Ta2Ni5 (Ibam), (110) surface, 11.0 Å film | EAM (force field) | surface energy: 2.49 J/m2
InGa2N2As(11-20) slab (P3m1, #156), 5.3 Å slab | SevenNet-l3i5 (machine-learned potential) | surface energy: 0.59 J/m2
Ir2Sn3 (C2/c, #15) | HSE12 | theoretical band gap: 0.00 eV
chalcopyrite CdGeP2 (I-42d), Mg substituting for Ge, 1 in 8 | hybrid DFT (HSE06) (remark: doubtful: the run may have ended in a false, metastable or unconverged electronic or spin state) | theoretical widest gap near the Fermi level: 1.545 eV; vs experiment: undoped CdGeP2 (I-42d): band gap = 1.8 eV
YGaAl6N8 (P-42m, #111), neutral interstitial Cu (Cu_{i}), 32-atom simulation cell, with respect to the elemental phases | hybrid DFT (HSE06) (remark: doubtful: it includes the strain energy of another functional's geometry) | defect formation energy: 5.93 eV
BaPd2SnSb(010) slab (P21/m, #11), 4.7 Å slab | DFT (r2SCAN) | density of states within about 0.2 eV of the Fermi level: 0.713 states/eV per atom
Ca6PdAu5(010) slab (Cmmm, #65), 22.6 Å slab | DFT (r2SCAN) | work function: 2.86 eV
WMoRuRh (Pmmm, #47), neutral Mo antisite on the Rh site (Mo_{Rh}), 32-atom simulation cell, with respect to the elemental phases | DFT-PBEsol | defect formation energy: 1.58 eV
NbW3S2Se6 (Imm2, #44), neutral Se antisite on the W site (Se_{W}) (next to 4 S and 2 Se), 24-atom simulation cell, with respect to the elemental phases | r²SCAN+D3(BJ) | defect formation energy: 4.33 eV
Y2RhNiAl(100) slab (Imm2, #44), 4.1 Å slab | DFT-PBEsol | surface energy: 1.44 J/m2
Ti6RuCu5 (Cmm2, #35) | DFT (r2SCAN) | energy of formation: -0.17 eV/atom
YAgSnTe3 (P21/m), (100) surface, 8.5 Å film | DFT (r2SCAN) | theoretical band gap: 0.64 eV
Ag3BiSe4 (I-42m, #121), Hg-for-Ag substitution (Hg_{Ag}) (site 1 of 2), sublattice concentration 1/12 | r²SCAN+SOC (remark: doubtful: it includes the strain energy of another functional's geometry) | substitution energy: -0.42 eV
SrCuSF(100) slab (P4/nmm, #129), 17.5 Å slab | hybrid DFT (HSE06) | surface energy: 0.63 J/m2
VMo11(001) slab (Immm, #71), 19.8 Å slab | DFT-PBEsol | work function: 4.64 eV
TbAgTe2(001) slab (P-421m, #113), 9.4 Å slab | hybrid DFT (HSE06) (remark: not the ground state) | electron affinity: 3.48 eV
MgHfPtZn (F-43m) | DFT (LDA) | density of states within about 0.4 eV of the Fermi level: 0.416 states/eV per atom
Cs4BeP2(10-10) slab (R-3m, #166), 5.2 Å slab | hybrid DFT (HSE06) | mean distance to the nearest neighbour: 2.786 Å | distance between the film's outermost nuclei: 7.432 Å | shortest distance between two atoms: 1.973 Å
In2Cu2Hf2SeS5 (Pm, #6) | DFT-PBEsol | volume: 21.3 Å³/atom
Rh2Al3 (P-3m1, #164), neutral interstitial Rh (Rh_{i}), 30-atom simulation cell | r²SCAN+SOC | density of states within about 0.4 eV of the Fermi level: 0.371 states/eV per atom
Si2CGe(110) slab (Fmm2, #42), 13.0 Å slab | hybrid DFT (HSE06) | ionization energy: 5.01 eV
CaCo2P2 (P4/nmm), (100) surface, 7.7 Å film | hybrid DFT (HSE06) | work function: 3.93 eV
V6PtGa (Pm-3, #200) | WC | density of states within about 0.4 eV of the Fermi level: 1.256 states/eV per atom
KNaS (P4/nmm), neutral K vacancy, 24-atom cell, from the pure elements | revTPSS (remark: doubtful: it includes the strain energy of another functional's geometry) | defect formation energy: 2.96 eV